DFT results

Nb10O23I4 [Cmm2] was studied in r2SCAN+rVV10, where its V/N equals 16 Å3/atom.
Within r2SCAN+rVV10, K3NaS3Cl2 [#31] is found to have a V/N of 27 Å3/atom.
ZrTiRh [#107] was studied in r2SCAN+rVV10, where its V/N equals 17 Å3/atom.
Li2CaMgCl6 [#15] was studied in r²SCAN, where its V/N equals 23 Å3/atom.
ScTaC2 [#123] was studied in r²SCAN, where its V/N equals 12 Å3/atom.
hexagonal bismuth phosphate [#152] was studied in r²SCAN, where its V/N equals 15 Å3/atom. In the lab, it shows a volume of 15.08 Å³/atom (diffraction).
Within r²SCAN, WO3 (tungsten trioxide) [#176] is found to have a V/N of 15 Å3/atom. When WO3 (P21/c) is measured, the volume is 13.22 Å³/atom (diffraction).
Within PBE, NaFe2Al6Si3 [#191] is found to have a V/N of 16 Å3/atom.
Tl2WO4 (thallium tungstate) [#164] was studied in HSE06, where its V/N equals 21 Å3/atom.
Within r2SCAN+rVV10, NaBeF3 (sodium trifluoroberyllate) [#15] is found to have a V/N of 11 Å3/atom.
Within HSE06, KIn(CO3)2 [#148] is found to have a V/N of 13 Å3/atom.
Within r²SCAN, RaPbW2O8 [#5] is found to have a V/N of 17 Å3/atom.